Simulation summary

Calculations on CaHg<sub>2</sub>Sb<sub>2</sub> (space group P-3m1) with PET-OMAD-S (machine-learned potential) (remark: without LO-TO splitting) yield an ω<sub>max</sub>(Γ) of 145 cm^-1.

Calculations on GeS<sub>2</sub> (space group Pnnm) with HSE06 hybrid DFT yield a mean atomic volume of 22.3 Å^3/atom. In experiments on GeS2 (I-42d), the volume is 22.88 Å³/atom (diffraction).

Calculations on InTaF<sub>6</sub> (space group Fm-3m) with DFT (PBEsol) yield a softest optical mode frequency at q = 0 (negative if unstable) of -29.66 cm^-1, a mean clamped-ion dielectric constant of 2.128, an isotropically averaged refractive index n(λ → ∞) of 1.459 and a double refraction (n<sub>e</sub> − n<sub>o</sub>) of 0.000.

Calculations on Hf2PSe2 (space group R-3m) with HSE06+D3(BJ) yield a density of states within about 0.2 eV of the Fermi energy of 0.239 states/eV per atom.